{"formula": "Ge3Sn", "sg": "P2_1/m, No. 11", "case": "+1.6% biaxial strain in the (001) plane, other dimensions held", "xc": "DFT (r2SCAN)", "D(E) averaged from about 0.2 eV below to about 0.2 eV above EF [states/eV per atom]": 0.084, "energy relative to the unstrained structure [meV per atom]": 5.214, "mean in-plane stress σ∥ (positive = tensile) [GPa]": 2.191}
{"formula": "Ga4PN3", "sg": "P-43m, No. 215", "xc": "PET-MAD-S 1.6 (machine-learned potential)", "volume per atom [Å³ per atom]": 13.4}
{"formula": "fcc Co", "experiment": "Co (cubic close-packed (fcc), nanocrystalline, Fm-3m): ordered moment 1.8 μB (film, 21.6 nm, for Co, 300 K, SQUID magnetometry)", "xc": "revTPSS", "D(E) averaged from about 0.2 eV below to about 0.2 eV above EF [states/eV per atom]": 1.070, "avg. Fermi velocity vF [10⁵ m/s]": 4.035, "spin polarisation in the vicinity of the Fermi level [%]": -72.64, "largest single-site spin moment (m_max) [Bohr magnetons]": 1.688}
{"formula": "WO2Cl", "sg": "P4/mmm, No. 123", "case": "+0.8% biaxial strain in the (001) plane", "xc": "PET-OMat-S (machine-learned potential)", "energy relative to the unstrained structure [meV per atom]": 3.433, "mean in-plane stress σ∥ (positive = tensile) [GPa]": 3.591}
{"formula": "CdAl2HfO6", "sg": "P-3m1", "case": "+3% biaxial strain in the (0001) plane", "xc": "DFT (PBEsol)", "energy relative to the unstrained structure [meV per atom]": 13.23, "mean in-plane stress σ∥ (positive = tensile) [GPa]": 6.122}
{"formula": "ZrTiSnS6", "case": "sheet, on the lattice of ZrTiSnSe6", "xc": "DFT (PBEsol)", "average electron effective mass [m_e]": 0.85}
{"formula": "Li2TaSbO6", "sg": "R3, No. 146", "xc": "PW91", "remark": "doubtful", "orientationally averaged effective hole mass (harmonic average) [m_e]": 2.280}
{"formula": "SnPt2Sb2Te6", "sg": "R3m, No. 160", "case": "-3% biaxial strain in the (0001) plane, other dimensions held", "xc": "rev-vdW-DF2", "average nearest-neighbor distance ⟨dNN⟩ [angstrom]": 2.886, "minimum first-shell distance around Te [angstrom]": 2.667, "longest Te bond length in the first coordination shell [angstrom]": 3.175}
{"formula": "TiSF2", "sg": "P4/mmm, No. 123", "case": "on the lattice of HfSF2", "xc": "DFT (PBEsol)", "elastic constant C33 [GPa]": 158.0, "elastic constant C44 [GPa]": 33.22, "polycrystalline Poisson's ratio ν (Hill average)": 0.144, "longitudinal sound velocity vl (polycrystalline) [km/s]": 6.334, "speed of sound (shear waves, polycrystal) [km/s]": 4.085, "θD from the mean sound velocity [K]": 487.6}
{"formula": "WS3", "sg": "P-42_1m, No. 113", "case": "at 0.5 GPa", "xc": "optB88-vdW", "volume per atom [Å³ per atom]": 29.8}
{"formula": "HfTiSe2Te2", "case": "sheet", "xc": "HSEsol", "theoretical energy gap [eV]": 0.00}
{"formula": "SnC", "sg": "P6_3mc, No. 186", "xc": "DFT (PBE)", "ρ_calc [g/cm3]": 6.601, "average nearest-neighbor distance ⟨dNN⟩ [angstrom]": 2.201, "length of lattice vector a [angstrom]": 3.595, "lattice parameter c [angstrom]": 17.63, "avg. NN distance at the Sn site (4 neighbors) [angstrom]": 2.202}
{"formula": "A15 Mo3Ga", "sg": "Pm-3n, No. 223", "case": "at 1.5 GPa", "experiment": "Mo3Ga (Pm-3n) at ambient pressure: volume 15.06 Å³/atom (40 K, diffraction)", "xc": "DFT (PBEsol)", "volume per atom [Å³ per atom]": 14.7}
{"formula": "W5Nb", "sg": "Cmmm", "xc": "DFT (PBE)", "ρ_calc [g/cm3]": 17.08, "average nearest-neighbor distance ⟨dNN⟩ [angstrom]": 2.750, "length of lattice vector a [angstrom]": 3.196, "b lattice parameter [angstrom]": 4.522, "lattice parameter c [angstrom]": 13.62, "avg. NN distance at the Nb site (8 neighbors) [angstrom]": 2.798}
{"formula": "SnSe", "sg": "P63/mmc", "xc": "DFT-LDA", "softest optical mode frequency at q = 0 (negative if unstable) [cm^-1]": -63.30}
{"formula": "MgSe", "sg": "P6_3mc, No. 186", "case": "+2.4% shear strain between [11-20] and [1-100]", "xc": "DFT (PBE)", "average electron effective mass [m_e]": 0.19}
{"formula": "Si3Ge2Sn", "sg": "Imm2, No. 44", "case": "-0.8% uniaxial strain along [100]", "xc": "GFN1-xTB (tight binding)", "volume per atom [Å³ per atom]": 24.2}
{"formula": "Janus SnSSe", "xc": "PBE+D3(BJ)", "incompressibility [GPa]": 35}
{"formula": "Ga3As3H2", "case": "isolated sheet, on the lattice of Ga3P3H2", "xc": "HSE06@PBE", "remark": "doubtful", "EA [eV]": 1.69}
{"formula": "Ga7YP8", "sg": "P3m1, No. 156", "xc": "HSE06@PBE", "theoretical minimum direct energy gap [eV]": 1.923}
{"formula": "Y2ScAlO6", "sg": "P4/mmm, No. 123", "xc": "DFT (PBEsol)", "remark": "doubtful", "orientationally averaged effective hole mass (harmonic average) [m_e]": 0.696}
{"formula": "4H-SiC", "sg": "P63mc", "case": "+1% biaxial strain in the (11-20) plane", "experiment": "unstrained SiC (3C, F-43m): smallest direct gap 6.0 eV (298 K)", "xc": "DFT-LDA", "theoretical minimum direct energy gap [eV]": 3.222}
{"formula": "PbZnSe2", "case": "sheet, +1.5% biaxial strain in its plane", "xc": "DFT-LDA", "energy relative to the unstrained structure [meV per atom]": 4.091, "mean normal membrane stress (tension positive) [N/m]": 1.245}
{"formula": "cubic ZrO2", "sg": "Fm-3m, No. 225", "experiment": "band gap 5.8 eV (cubic fluorite, indirect)", "xc": "PBE0@PBE", "theoretical energy gap [eV]": 6.12}